Relaxed structures from a DFT study of Sc on Si's site in HfSiO4 (I41/amd)

They can include metastable forms and reference structures, such as a clean host or a free molecule. Learned potentials proposed many of the starting structures, and made any amorphous part.

A periodic cell (Hf16O64ScSi15, charge +2, net moment 1 μB), relaxed in DD-RSH-CAM with forces of up to 0.10 eV/Å left:
96
Lattice="6.5812 -6.5812 5.9708 6.5812 6.5812 5.9708 -6.5812 -6.5812 5.9708" pbc="T T T"
O -1.227 -1.677 2.668
O 1.173 -1.608 2.664
Si -0.028 -1.62 3.751
Hf 3.356 1.587 3.909
O 3.259 -2.873 4.137
O 3.257 -0.471 4.174
O -0.009 -2.841 4.816
O -0.059 -0.426 4.848
Hf 0.023 -4.926 5.218
Si 3.219 -1.678 5.227
O 4.44 -4.999 5.59
O -2.135 -4.938 5.626
O 2.06 -4.921 5.674
O 4.566 1.617 5.714
O 2.177 1.626 5.819
O -4.667 -4.886 5.99
O 2.038 -1.68 6.326
O 4.419 -1.596 6.287
Hf 6.46 -1.565 6.567
Si 3.288 -4.94 6.719
Hf -0.027 -1.647 6.738
Hf 6.553 4.862 6.743
Si -3.244 -4.995 6.76
O 6.262 -3.554 6.835
Si 3.4 1.637 6.824
O -0.04 -6.114 7.103
O -0.051 -3.717 7.138
O 6.632 0.444 7.15
O 6.592 2.837 7.146
O 6.419 -6.112 7.199
O -3.257 -6.162 7.847
O 3.289 -6.125 7.825
O -3.381 -3.765 7.847
O 3.338 -3.756 7.827
Sc 7.667 -4.102 7.939
O 3.367 0.437 7.881
O 3.389 2.853 7.863
Hf -3.311 -8.246 8.201
Hf 3.278 -8.223 8.22
Si -0.049 -4.924 8.194
Hf 3.265 -1.647 8.235
Si 6.608 1.636 8.226
O 5.936 -5.64 8.295
O -1.228 -8.158 8.561
O 1.197 -8.123 8.566
O 7.734 -2.004 8.612
O 5.337 -1.595 8.621
O -1.213 -1.606 8.661
O 1.186 -1.627 8.66
O -1.21 -4.912 9.303
O 1.169 -4.918 9.273
O 5.41 1.636 9.307
O 7.812 1.648 9.289
Si -0.017 -8.137 9.611
O 7.892 -4.959 9.615
Hf 3.131 -4.944 9.69
Si 6.522 -1.712 9.694
Si -0.006 -1.591 9.749
Hf 3.335 1.649 9.702
Hf 9.869 1.641 9.675
O 3.261 -7.026 10.135
O 3.257 -2.851 10.116
O 9.922 -2.866 10.147
O 9.802 -0.459 10.087
O 3.231 -9.447 10.154
O 3.222 -0.415 10.17
O -0.018 -9.361 10.62
O -0.032 -6.956 10.724
O 6.638 -0.485 10.738
O 6.455 -2.93 10.755
O -0.011 -2.83 10.798
O -0.012 -0.406 10.856
Hf -0.104 -11.397 11.142
Si 3.246 -8.236 11.218
Hf 0.024 -4.899 11.209
Si 9.859 -1.651 11.197
Si 3.253 -1.648 11.205
Hf 6.745 -4.959 11.332
O 4.537 -4.952 11.464
O 2.109 -4.929 11.595
O 4.475 -1.638 12.25
O 4.455 -8.257 12.301
O 2.039 -8.244 12.296
O 2.059 -1.657 12.298
O 8.653 -1.68 12.262
O 11.058 -1.616 12.283
Si 3.373 -4.938 12.622
Hf 6.558 -1.628 12.656
O 6.638 -3.716 13.142
O 6.626 -6.131 13.162
O 3.336 -6.142 13.713
O 3.354 -3.745 13.713
Hf 3.33 -8.186 14.197
Si 6.632 -4.914 14.223
O 5.384 -4.919 15.243
O 7.817 -4.913 15.321

A periodic cell (Hf16O64ScSi15, charge +1), relaxed in DD-RSH-CAM with forces of up to 0.11 eV/Å left:
96
Lattice="6.5812 -6.5812 5.9708 6.5812 6.5812 5.9708 -6.5812 -6.5812 5.9708" pbc="T T T"
O 1.153 -1.48 2.641
O -1.246 -1.768 2.675
Si -0.047 -1.573 3.738
Hf 3.358 1.674 3.934
O 3.237 -2.825 4.111
O 3.297 -0.423 4.192
O 0.033 -2.801 4.805
O -0.056 -0.387 4.846
Hf 0.029 -4.902 5.213
Si 3.267 -1.649 5.233
O -2.085 -4.935 5.648
O 4.433 -4.888 5.582
O 2.063 -4.893 5.653
O 4.566 1.668 5.727
O -4.574 -5.018 5.816
O 2.175 1.624 5.859
O 4.475 -1.666 6.296
O 2.079 -1.643 6.329
Si -3.236 -4.922 6.735
Si 3.281 -4.932 6.71
Hf 6.56 -1.67 6.68
Hf -0.012 -1.628 6.727
Hf 6.516 4.852 6.707
Si 3.405 1.639 6.847
O 6.602 -3.662 6.915
O 6.158 -6.239 7.067
O -0.023 -6.101 7.117
O -0.023 -3.703 7.137
O 6.598 0.438 7.146
O 6.619 2.828 7.147
O 3.202 -6.145 7.774
O 3.334 -3.764 7.833
O -3.388 -3.721 7.798
O -3.453 -6.084 7.856
Sc 7.559 -5.038 7.877
O 3.4 0.428 7.888
O 3.356 2.845 7.893
Hf -3.32 -8.228 8.207
Hf 3.271 -8.23 8.218
Si -0.031 -4.909 8.2
Hf 3.293 -1.657 8.234
Si 6.596 1.626 8.224
O 5.811 -5.782 8.374
O 1.181 -8.155 8.593
O -1.242 -8.129 8.587
O 5.365 -1.664 8.626
O 7.784 -1.689 8.647
O -1.213 -1.619 8.633
O 1.199 -1.642 8.649
O -1.215 -4.921 9.287
O 1.181 -4.917 9.282
O 7.806 1.65 9.284
O 5.402 1.654 9.313
Si -0.03 -8.145 9.65
Hf 3.167 -4.959 9.66
O 7.918 -4.779 9.7
Si 6.563 -1.665 9.704
Si -0.013 -1.616 9.719
Hf 3.311 1.636 9.738
Hf 9.862 1.663 9.67
O 3.298 -7.026 10.101
O 3.271 -2.866 10.127
O 9.917 -2.823 10.135
O 3.255 -0.442 10.15
O 9.846 -0.413 10.118
O 3.221 -9.453 10.178
O -0.053 -9.38 10.656
O -0.013 -6.974 10.759
O 6.485 -2.856 10.801
O -0.022 -2.849 10.779
O -0.023 -0.422 10.807
O 6.578 -0.437 10.768
Hf -0.109 -11.41 11.13
Si 3.273 -8.218 11.206
Hf 0.035 -4.938 11.225
Si 3.248 -1.655 11.207
Si 9.844 -1.621 11.197
Hf 6.739 -4.907 11.34
O 4.545 -4.931 11.466
O 2.124 -4.945 11.582
O 2.072 -8.164 12.275
O 4.482 -8.237 12.277
O 2.043 -1.656 12.284
O 8.631 -1.661 12.255
O 11.027 -1.672 12.289
O 4.448 -1.599 12.284
Si 3.375 -4.926 12.62
Hf 6.55 -1.6 12.666
O 6.614 -3.699 13.148
O 6.618 -6.118 13.159
O 3.357 -6.115 13.719
O 3.333 -3.718 13.701
Hf 3.277 -8.193 14.179
Si 6.615 -4.906 14.217
O 5.369 -4.895 15.234
O 7.803 -4.914 15.303

A periodic cell (Hf16O64ScSi15, charge -1), relaxed in DD-RSH-CAM:
96
Lattice="6.5812 -6.5812 5.9708 6.5812 6.5812 5.9708 -6.5812 -6.5812 5.9708" pbc="T T T"
O -1.206 -1.611 2.658
O 1.206 -1.61 2.658
Si 0 -1.64 3.726
Hf 3.289 1.645 3.812
O 3.291 -2.847 4.155
O 3.313 -0.443 4.156
O 0 -2.857 4.791
O -0.001 -0.459 4.829
Hf 0 -4.937 5.225
Si 3.293 -1.644 5.225
O -4.478 -4.937 5.621
O 4.478 -4.936 5.621
O -2.08 -4.937 5.659
O 2.08 -4.937 5.659
O 4.518 1.645 5.674
O 2.106 1.645 5.78
O 2.09 -1.646 6.294
O 4.494 -1.625 6.294
Hf 6.581 -1.648 6.638
Hf 6.581 4.937 6.638
Si -3.297 -4.937 6.724
Si 3.297 -4.937 6.724
Hf 0 -1.656 6.697
Si 3.335 1.645 6.779
O 6.581 -6.254 6.864
O 6.583 -3.619 6.864
O 0 -6.136 7.119
O 0 -3.738 7.118
O 6.582 0.442 7.145
O 6.582 2.847 7.145
O -3.326 -6.143 7.792
O 3.327 -6.143 7.792
O -3.326 -3.731 7.792
O 3.326 -3.731 7.792
O 3.349 0.432 7.838
O 3.35 2.857 7.839
Hf -3.302 -8.215 8.21
Hf 3.303 -8.215 8.21
Si 0 -4.937 8.204
Sc 6.581 -4.937 8.21
Hf 3.303 -1.658 8.21
Si 6.581 1.645 8.217
O -1.212 -8.169 8.582
O 1.213 -8.169 8.582
O -1.212 -1.705 8.582
O 1.213 -1.705 8.582
O 5.375 -1.682 8.629
O 7.787 -1.681 8.628
O -1.203 -4.936 9.275
O 1.203 -4.937 9.275
O 5.383 1.644 9.302
O 7.78 1.644 9.302
Si 0 -8.183 9.641
O 5.264 -4.936 9.557
O 7.899 -4.939 9.556
Si 0 -1.691 9.642
Si 6.581 -1.653 9.696
Hf 3.3 1.644 9.724
Hf 9.863 1.645 9.724
Hf 3.293 -4.937 9.782
O 3.29 -9.428 10.126
O 3.27 -7.024 10.127
O 3.269 -2.849 10.127
O 9.893 -2.85 10.126
O 3.291 -0.445 10.126
O 9.873 -0.445 10.126
O 0 -9.412 10.64
O 0.001 -0.461 10.64
O 0 -7 10.747
O 0 -2.874 10.747
O 6.582 -2.834 10.799
O 6.581 -0.436 10.762
Hf 0 -11.518 11.137
Si 3.289 -8.225 11.196
Hf 0 -4.937 11.196
Si 3.288 -1.648 11.196
Si 9.874 -1.648 11.196
Hf 6.581 -4.937 11.255
O 2.063 -4.937 11.644
O 4.476 -4.937 11.751
O 2.087 -8.206 12.265
O 4.492 -8.227 12.265
O 2.087 -1.667 12.265
O 11.076 -1.668 12.265
O 4.492 -1.647 12.265
O 8.671 -1.646 12.265
Si 3.246 -4.937 12.75
Hf 6.582 -1.637 12.668
O 6.582 -6.158 13.13
O 6.582 -3.715 13.13
O 3.232 -6.149 13.809
O 3.232 -3.724 13.809
Hf 3.279 -8.239 14.181
Si 6.581 -4.937 14.181
O 5.36 -4.937 15.232
O 7.803 -4.936 15.232

A periodic cell (Hf16O64ScSi15, net moment 1 μB), relaxed in DD-RSH-CAM with forces of up to 0.22 eV/Å left:
96
Lattice="6.5812 -6.5812 5.9708 6.5812 6.5812 5.9708 -6.5812 -6.5812 5.9708" pbc="T T T"
O -1.197 -1.626 2.644
O 1.198 -1.626 2.644
Si 0.001 -1.637 3.729
Hf 3.304 1.638 3.817
O 3.306 -2.86 4.163
O 3.303 -0.453 4.155
O 0.001 -2.858 4.789
O 0 -0.46 4.832
Hf 0.001 -4.93 5.231
Si 3.291 -1.651 5.228
O -4.523 -4.99 5.658
O 4.524 -4.99 5.659
O -2.104 -4.935 5.653
O 2.105 -4.935 5.653
O 4.528 1.639 5.672
O 2.111 1.636 5.776
O 2.09 -1.655 6.303
O 4.496 -1.62 6.29
Hf 6.582 -1.613 6.618
Si -3.309 -4.947 6.732
Si 3.31 -4.947 6.732
Hf 0.001 -1.653 6.707
Hf 6.582 4.804 6.661
O 6.583 -3.595 6.79
Si 3.341 1.64 6.776
O 6.582 -6.233 6.966
O 0.001 -6.127 7.104
O 0.001 -3.732 7.117
O 6.582 0.433 7.148
O 6.582 2.82 7.152
O -3.332 -6.149 7.801
O 3.333 -6.149 7.802
O -3.341 -3.736 7.793
O 3.342 -3.736 7.793
O 3.353 0.431 7.84
O 3.364 2.854 7.833
Hf -3.294 -8.222 8.215
Hf 3.295 -8.222 8.215
Si 0.001 -4.933 8.196
Hf 3.297 -1.661 8.212
Si 6.582 1.616 8.23
Sc 6.581 -4.727 8.274
O -1.211 -8.149 8.562
O 1.213 -8.149 8.562
O -1.207 -1.68 8.603
O 1.208 -1.68 8.603
O 5.38 -1.708 8.622
O 7.784 -1.707 8.622
O -1.198 -4.939 9.271
O 1.199 -4.939 9.272
O 5.383 1.634 9.307
O 7.781 1.634 9.307
Si 0.001 -8.16 9.613
O 5.261 -4.938 9.554
O 7.902 -4.938 9.554
Si 0.001 -1.655 9.67
Si 6.582 -1.651 9.694
Hf 3.307 1.635 9.716
Hf 9.857 1.635 9.716
Hf 3.278 -4.943 9.788
O 3.277 -9.441 10.133
O 3.279 -7.034 10.126
O 3.252 -2.854 10.131
O 9.911 -2.854 10.131
O 3.291 -0.447 10.124
O 9.873 -0.447 10.124
O 0 -9.399 10.592
O 0.001 -6.993 10.732
O 0 -0.447 10.706
O 0.001 -2.869 10.759
O 6.582 -2.841 10.786
O 6.582 -0.436 10.758
Hf 0.001 -11.444 11.068
Si 3.292 -8.233 11.199
Hf 0 -4.95 11.175
Si 3.277 -1.648 11.195
Si 9.887 -1.648 11.195
Hf 6.582 -4.95 11.266
O 2.055 -4.943 11.643
O 4.471 -4.945 11.748
O 2.086 -8.201 12.261
O 4.493 -8.236 12.274
O 4.478 -1.652 12.265
O 8.686 -1.652 12.265
O 2.066 -1.644 12.264
O 11.098 -1.644 12.264
Si 3.241 -4.941 12.747
Hf 6.582 -1.635 12.651
O 6.582 -6.15 13.13
O 6.582 -3.714 13.117
O 3.229 -6.15 13.811
O 3.218 -3.727 13.804
Hf 3.285 -8.242 14.183
Si 6.582 -4.926 14.171
O 5.361 -4.922 15.225
O 7.803 -4.922 15.225
